First-principles data

crystal & symmetry & case & functional & V/N [Å³/atom] & experiment \\
\hline
In2PAs & P3m1 & - & SevenNet-0 (machine-learned potential) & 27.8 & - \\
rhombohedral Mo2Si5C7 & R3m, rhombohedral & +1% equibiaxial strain in (0001) & PBEsol & 11.1 & - \\
monoclinic Ge5Si2C3 & Cm, monoclinic & - & PBEsol & 13.9 & - \\
B2 NbRu & Pm-3m & - & r2SCAN & 15.9 & volume 16.14 Å³/atom (diffraction) \\
monoclinic ordered Sn0.25Si1.25Ge0.5C & Cm, monoclinic & - & SevenNet-l3i5 (machine-learned potential) & 14.6 & - \\
alpha-As2Te3 & - & - & r2SCAN+D4 & 29.5 & volume 28.35 Å³/atom (300 K, diffraction) \\
rhombohedral BaZr3O6 & R32, rhombohedral & at 5 gigapascals & LDA & 12.9 & - \\
Si2CO6 & C2 & -1% uniaxial strain along [010] & SevenNet-l3i5 (machine-learned potential) & 10.7 & - \\